Calculated properties

Crystal, Symmetry, Case, Method, Result, experiment
W₄Se₇Te, P3m1, +2% biaxial strain in the (0001) plane, SCAN, calculated minimum vertical band gap 0.893 eV, -
HfNiGe, F4̄3m, -, MACE-MPA-0 (machine-learned potential), mean atomic volume 16.7 Å^3/atom, -
Ti₃TaCo₈, R3m, -, DFT (PBEsol), formation energy from the elements -0.33 eV atom⁻¹, -
MgZn₃O₄, P3m1, -1% biaxial strain in the (0001) plane, rigid-ion Morse (force field), "ΔE vs. the undeformed cell 1.336 meV per atom; average in-plane normal stress (+ tensile, − compressive) -1.850 GPa", -
SnGeSi₂O₈, Pm, -, r2SCAN meta-GGA, hole effective mass (harmonic mean over directions) 1.384 m0, -
Ba₃ZrTi₂O₉, Pmm2, at 1.5 GPa, DFT (PBEsol), electron effective mass 0.70 m0, -
In₂AlN₃, Cmc2₁, -, DFT (PBE), d_max from Al to its first coordination shell 1.971 Å, -
hexagonal ReB₂, -, at 1.5 GPa, r2SCAN meta-GGA, average DOS within approximately ±0.2 eV of the Fermi level 0.196 states/eV per atom; T_m 2606 K, ReB2 (P63/mmc) at ambient pressure: melting point 2673 K (thermal analysis)
L12 FePd₃, -, -, DFT (PBE), compression modulus 169 GPa, "bulk modulus 183 GPa (atomically ordered cubic (Cu3Au type), high-pressure powder neutron diffraction)"
MnFePdNi5, Amm2, -, PET-OMat-S (machine-learned potential), formation energy from the elements -0.10 eV atom⁻¹, -
H₂TeO₄, P2₁2₁2₁, "-2.25% biaxial strain in the (001) plane, other dimensions held", SCAN, calculated minimum vertical band gap 2.324 eV, -
La₂CuHfS₆, Fm3̄m, -, SevenNet-0 (machine-learned potential), lowest optical phonon frequency at Γ (imaginary shown as negative) -163.1 1/cm, -